At the r2SCAN+D3(BJ)-ATM level, orthorhombic ZnBiI (space group #63) (under uniaxial strain of +1.6% in the [001] direction, other dimensions fixed) (remark: doubtful: the gap is so narrow that the bands may be crossed or inverted) shows a calculated energy gap of 0.08 eV.
According to r2SCAN+D3(BJ), orthorhombic Nb₄Pt (space group #69) has a calculated energy gap of 0.00 eV.
According to HISS, PbSnO3 (space group Cmcm) has a calculated energy gap of 3.75 eV. As measured, PbSnO3 (Fd-3m) has a band gap of 2.8 eV (powder, UV-vis diffuse reflectance).
At the DFT-HSE06 level, fluorite-type platinum dialuminide (space group #225) (uniaxial strain ε = +1.2% along [111]) shows a calculated energy gap of 0.00 eV. Measurements on unstrained PtAl2 (Fm-3m) find a band gap of 0 eV (a metal, no gap).
According to PBE0, trigonal SnPtS₄ (space group #164) (at 2 gigapascals) has a calculated energy gap of 2.00 eV.
At the r2SCAN0 level, trigonal Cd₃BeS₂Te₂ (space group #156) (at 6 gigapascals) shows a calculated energy gap of 1.92 eV.
According to evGW0@r2SCAN, MnScAlS2Se2 (space group P1) has a calculated energy gap of 4.13 eV.
At the DFT-PBEsol level, LiNbO3-type magnesium titanate shows a calculated energy gap of 3.42 eV. Experiment gives MgTiO3 (geikielite, R-3) a band gap of 3.7 eV.